Simulation summary

Formula  Symmetry  System  Functional  Remark  Highest optical phonon frequency at Γ [cm-1]  expt.
rhombohedral ordered AlTe0.5Se0.5  R3m, rhombohedral  -  PBE+D3(BJ)  without LO-TO splitting  447  -
orthorhombic Ti2ZnSn  Pmmm, orthorhombic  P = 3 GPa  PET-OMat-S (machine-learned potential)  without LO-TO splitting  259  -
hexagonal aluminum nitride (AlN)  P63/mmc, hexagonal  +1.5% [11-20] uniaxial strain  revTPSS  without LO-TO splitting  780  AlN (F-43m): highest zone-centre phonon 646 cm⁻¹ (film, infrared spectroscopic ellipsometry)
orthorhombic titanium monosilicide (TiSi)  Cmmm, orthorhombic  (010)-plane biaxial strain: +4.5%  PBEsol  without LO-TO splitting  328  -
cubic AuCoPtSn  F-43m, cubic  -  MACE-MPA-0 (machine-learned potential)  without LO-TO splitting  136  -
tetragonal ordered Sc0.5In0.5N  P4/mmm, tetragonal  -3% [110] uniaxial strain  SevenNet-l3i5+D3(BJ) (machine-learned potential)  without LO-TO splitting  476  -
monoclinic arsenic telluride (As2Te3)  C2/m, monoclinic  -  r²SCAN+rVV10  without LO-TO splitting  203  highest zone-centre phonon 200 cm⁻¹ (alpha, monoclinic, powder, 300 K, Raman spectroscopy)
orthorhombic B3PAs2  Imm2, orthorhombic  (100)-plane biaxial strain: +2.4%  r2SCAN  without LO-TO splitting  729  -
trigonal TiSnS4  P-3m1, trigonal  (0001)-plane biaxial strain: +0.8%  PBE+D3(BJ)  without LO-TO splitting  367  -
beta-HgS  F-43m  -  PBEsol+U  without LO-TO splitting  167  HgS (F-43m): highest zone-centre phonon 177 cm⁻¹ (film, optical spectra)
rhombohedral antimony telluride (Sb2Te3)  R-3m, rhombohedral  (0001)-plane biaxial strain: -0.5%  PBE+D3(BJ)  without LO-TO splitting  170  unstrained Sb2Te3 (rhombohedral, R-3m): highest zone-centre phonon 165 cm⁻¹ (Raman spectroscopy)
tetragonal Th2Au  I4/mcm, tetragonal  -  PBEsol  without LO-TO splitting  128  -
hexagonal diamond tin  P63/mmc, hexagonal  -  PBE  without LO-TO splitting  182  Sn (beta-Sn, body-centred tetragonal, I41/amd): highest zone-centre phonon 125.1 cm⁻¹ (300 K, Raman scattering)
CaH2O2  -  nanosheet  PBEsol  without LO-TO splitting  3800  -
B1 indium nitride  -  +0.75% [001] uniaxial strain  PBEsol  without LO-TO splitting  286  InN (F-43m): highest zone-centre phonon 457 cm⁻¹ (film, Raman scattering)
tetragonal strontium gallium tantalate (Sr2GaTaO6)  I4/m, tetragonal  +1% (001) biaxial strain, out-of-plane dimension fixed  PBE  without LO-TO splitting  788  -